Simulation summary

r2SCAN meta-GGA run on SnPdCa2 (#123) finished: density ρ = 5.141 g/cm3, mean nearest-neighbour (NN) spacing = 3.117 Å, a-axis lattice constant = 3.459 Å, lattice parameter c = 8.240 Å, mean bond length between the Pd site and its 8 nearest neighbours = 3.030 Å
HSE06 hybrid DFT run on AgHf (#51) finished: electronic density of states near the Fermi level (within about 0.2 eV) = 0.781 states/eV per atom, mean carrier speed at the Fermi energy = 4.178 10⁵ m/s
DFT-LDA run on Sc2Sn2Te5 (#164) finished: formation energy from the elements = -0.8 eV per atom
SevenNet-l3i5 (machine-learned potential) run on TaGaSrO5 (#15) finished: lowest optical phonon frequency at Γ (imaginary shown as negative) = 64.52 cm⁻¹
AM05 run on AlBAs2 (#115), (001) plane strained biaxially by +1% finished: energy relative to the unstrained structure = 1.836 meV/atom, average in-plane stress (tensile positive) = 1.601 GPa
HSE06 hybrid DFT run on GeSe (#166), strained +2.4% in shear between [1-100] and [11-20] (remark: doubtful: so small a gap may close between the k-points) finished: computed energy band gap = 0.1 eV [lab value: unstrained GeSe (Pnma): band gap = 1.08 eV (indirect)]
r2SCAN meta-GGA run on Ga3Al2P2Bi3 (R3m) finished: electronic density of states near the Fermi level (within about 0.2 eV) = 0.037 states/eV per atom
ωB97X run on Zn3CdMg2Te6 (#156), ε_biax = +2.4% in the (0001) plane, all other strains zero finished: computed energy band gap = 5.9 eV
DFT-LDA run on BiIn4Sb3 (#107) finished: lowest optical phonon frequency at Γ (imaginary shown as negative) = 34.13 cm⁻¹
PET-OMat-S (machine-learned potential) run on PdV2N (#166) finished: single-crystal elastic constant C44 = 70.09 GPa, Poisson's ratio (Hill) = 0.301, polycrystalline longitudinal elastic wave velocity vl = 6.354 km s⁻¹, polycrystalline transverse sound velocity = 3.392 km s⁻¹, θD from the mean sound velocity = 494.9 K
PET-OMat-S (machine-learned potential) run on Ba2FeO3 (Immm) finished: bulk modulus B0 = 74 GPa
DFT (PBEsol) run on Rh3Ga (#139) finished: electronic density of states near the Fermi level (within about 0.2 eV) = 0.812 states/eV per atom, mean carrier speed at the Fermi energy = 2.270 10⁵ m/s, isotropically averaged Drude plasma energy = 3.169 eV, basal-plane Drude plasma energy ħω_p = 3.226 eV, Drude ħω_p (c-axis component) = 3.053 eV, orientationally averaged ρλ figure of merit = 18.28 10⁻¹⁶ Ω m²
DFT-LDA run on CrB-type ScSi (Cmcm) (remark: without LO-TO splitting) finished: highest optical phonon frequency at Γ = 401 cm⁻¹
r2SCAN meta-GGA run on PdCo2Pt (#99), in the unit cell of FeCo2Pd (remark: doubtful: it relaxed to a cell whose proportions differ from the given one's by over 8%) finished: net spin moment = 1.1 μ_B/atom
PET-OMAD-S (machine-learned potential) run on K2Ag2SeTe (P-6m2) finished: bulk modulus B0 = 26 GPa
PET-OMAD-S (machine-learned potential) run on MgSnSb2 (I-42d) finished: single-crystal elastic constant C44 = 25.02 GPa, Poisson's ratio (Hill) = 0.304, polycrystalline longitudinal elastic wave velocity vl = 3.823 km s⁻¹, polycrystalline transverse sound velocity = 2.028 km s⁻¹, θD from the mean sound velocity = 207.6 K
WC run on ZnCdMg2Te4 (#115), (110) plane strained biaxially by +3% finished: computed energy band gap = 1.3 eV
r2SCAN meta-GGA run on Co4NiNb (#216) (remark: doubtful) finished: polycrystalline longitudinal elastic wave velocity vl = 5.870 km s⁻¹, polycrystalline transverse sound velocity = 2.975 km s⁻¹, θD from the mean sound velocity = 433.8 K
MS1 run on wurtzite GaP (#186), under uniaxial strain of +1.6% in the [11-20] direction finished: energy relative to the unstrained structure = 3.114 meV/atom, uniaxial stress σ (positive in tension) = 2.721 GPa
r2SCAN+SOC run on HfCrAs2 (#164), (0001) plane strained biaxially by -1% finished: net spin moment = 0.0 μ_B/atom
DFT (PBEsol) run on PbSnIn8 (#12) finished: atomic volume = 26 A^3/atom
HSE06 hybrid DFT run on SnPd (#194) finished: formation energy from the elements = -0.6 eV per atom
PBEsol+SOC run on Ir4ScSr (#216), in the unit cell of SrYIr4 finished: electronic density of states near the Fermi level (within about 0.2 eV) = 0.955 states/eV per atom
HSE06 hybrid DFT run on beta-BeO, ε = +4.5% along [100], all other strain components zero finished: computed direct gap Eg,dir = 8.772 eV [lab value: unstrained BeO (wurtzite, P63mc): band gap = 10.6 eV]